Computed values

α-CdSO4 (Pmn21) by PBEsol → atomic volume 12.3 Å3/atom; vs expt.: volume 12.12 Å³/atom (diffraction)